RuN2 [Pnnm], dilute Cu solute by r²SCAN -> Cu solution energy E$_{sol}$ 0.93 eV, copper solution energy E$_{sol}$ at saturation 0.93 eV, change in crystal volume on incorporating a single copper impurity 0.1 Å3, excess of the dissolution enthalpy at saturation over its element-referenced value 0.00 eV
Ti$_7$Sn$_4$ [Pm, No. 6] by r²SCAN -> density 6.26 g/cc, formation energy with respect to competing phases 52 meV atom⁻¹, cohesive energy 4.50 eV/atom, D(E$_F$) 0.53 per eV per atom
CaCo2Ga3 [Cmcm], (100) surface by RPBE (remark: relaxed again to a c axis 8% longer than its try's) -> RPBE adsorption energy of N -0.55 eV
TiTaSi [Fddd, No. 70], (0 1 2) face by r²SCAN -> E$_{vac}$ − E$_F$ 4.09 eV
ScZr$_2$Sb [I$\bar{4}$, No. 82], (1 1 0) face by r2SCAN+rVV10 -> E$_{vac}$ − E$_F$ 3.32 eV
KTlSbF$_5$ [Cmcm, No. 63], element: F, temperature: 500, vacancies: 2 by PET-MAD corrected by r2SCAN, by classical dynamics -> log10 of the F tracer diffusion coefficient (or its upper bound) at 500 K with 2% F vacancies, from MD with a DFT-corrected potential -6.90 cm²/s, log₁₀ F-ion conductivity (or upper bound) at 500 K with 2% F vacancies from MD with a DFT-corrected potential -1.42 S/cm, activation energy for F diffusion with 2% F vacancies from MD with a DFT-corrected potential 0.29 eV
SrGa2Te4 [Cccm] by HSE -> calculated band gap 1.18 eV [lab value: SrGa2Te4 (I4/mcm): band gap 0.93 eV (powder, 295 K, diffuse reflectance)]
CdInPSe [R3m, No. 160], neutral Se vacancy ($\mathrm{V_{Se}}$) by r2SCAN+rVV10 -> total magnetic moment change ΔM upon vacancy formation 0.00 Bohr magnetons
In$_5$Sn [Cmmm, No. 65] by r²SCAN -> V/N 26.6 Å3/atom
pyrochlore In$_2$Si$_2$O$_7$ by HSE -> calculated min. direct gap 4.22 eV
CoSbS [P2$_1$3, No. 198] by r²SCAN -> density 7.12 g/cc, formation energy with respect to competing phases 21 meV atom⁻¹, cohesive energy 3.76 eV/atom [lab value: density 7.08 g/cm³ (ullmannite type, 298 K, high-pressure modification, X-ray density)]
AlGeO$_3$ [P$\bar{3}$1m, No. 162], ion: Cu, by: interstitial, directions: 1 by a search for hops corrected in HSE06 (with a learned potential, which alone relaxed some or all structures) -> HSE06 migration barrier of interstitial Cu along the lowest-energy path 0.145 eV
Y2Al3Si [Pmm2], (010) surface by r²SCAN -> surface energy 1.24 J m-2
Mg$_2$ZnO$_3$ [P$\bar{3}$m1, No. 164] by r²SCAN -> density 4.75 g/cc, formation energy with respect to competing phases 34 meV atom⁻¹, cohesive energy 4.73 eV/atom
Sr$_5$In$_2$Al$_3$Sn [P$\bar{6}$m2, No. 187], (0001) face by r²SCAN (remark: on the Sr side of (0001), C next to Sr, H to In and Sr) -> kinetic barrier to dissociation of surface-bound CH$_4$ with the r2SCAN meta-GGA 1.58 eV, r2SCAN CH$_4$(g) dissociative chemisorption barrier 1.437 eV, r2SCAN energy of CH$_4$ fragments coadsorbed on neighboring sites 0.64 eV, CH$_4$ dissociation TS energy (r2SCAN) 1.44 eV
KBaVS$_4$ [Pnma, No. 62], (1 0 1) face by r2SCAN+rVV10 -> surface energy 0.38 J m-2
Cd$_2$Ti$_3$O$_8$ [P6$_3$mc, No. 186] by HSE -> calculated band gap 3.90 eV
omega-Ti by r²SCAN -> shear modulus 63 GPa, Young modulus 157 GPa [lab value: shear modulus 60 GPa (polycrystal, resonant ultrasound), Young's modulus 152 GPa (polycrystal, resonant ultrasound)]
Mg$_6$TiO$_8$ [Fm$\bar{3}$m, No. 225] by r2SCAN+U -> E$_{form}$ -3.08 eV/atom
ZrMo$_2$O$_8$ [C2/m, No. 12] by HSE -> calculated band gap 4.28 eV
HoPd2In7 [I4/mmm], (116) surface by r²SCAN -> molecular H$_2$S adsorption energy (DFT, r2SCAN) -0.61 eV
Rh$_5$Pb$_3$ [Pbam, No. 55], (0 4 1) face by r²SCAN (remark: on (041), next to Rh) -> r2SCAN H$_2$O(g) dissociative chemisorption barrier 0.26 eV, kinetic barrier to dissociation of surface-bound H$_2$O with the r2SCAN meta-GGA 0.79 eV, H$_2$O dissociation TS energy (r2SCAN) 0.259 eV, r2SCAN energy of H$_2$O fragments coadsorbed on neighboring sites -0.23 eV
Cu2MnSiSe4 [Pmn21] by r2SCAN+rVV10 -> weighted surface energy of the Wulff shape 0.46 J m-2
In4GeSb2Te [I-42m] by RPBE (remark: +0.24 eV on another face) -> RPBE adsorption energy of H 0.47 eV
Sc5Se6 [C2/m] by r²SCAN -> weighted surface energy of the Wulff shape 0.502 J m-2, surface area fraction of the dominant form on the equilibrium crystal shape 37 %, flatness of the crystal's equilibrium form 1.17, elongation of the Wulff polyhedron 1.03, equilibrium morphology sphericity 0.80, E$_f$ of a 5 nm nanoparticle -1.817 eV/atom
CaMn$_2$Sb$_2$ [P$\bar{3}$m1, No. 164] by r2SCAN+rVV10 -> density 5.03 g/cc, formation energy with respect to competing phases -42 meV atom⁻¹, cohesive energy 3.57 eV/atom
La$_{12}$Ni$_6$Au [Im$\bar{3}$, No. 204] by r²SCAN -> E$_{form}$ -0.29 eV/atom
CdAs2O6 [P-31m] by r²SCAN -> V/N 11.1 Å3/atom [lab value: volume 10.91 Å³/atom (293 K, diffraction)]
PbZr$_4$S$_8$ [R$\bar{3}$m, No. 166] by r²SCAN -> E$_{form}$ -1.64 eV/atom
CaRuO$_4$ [Cmcm, No. 63] by r²SCAN -> total magnetic moment per atom 0.00 μB per atom
KLuSe$_2$ [R$\bar{3}$m, No. 166] by r2SCAN+U ΔSCF, scaled to measurement -> predicted lowest Ce³⁺ 4f → 5d excitation energy 2.39 eV
BaRhSb$_2$ [Cmcm, No. 63] by r²SCAN -> K$_0$ 65 GPa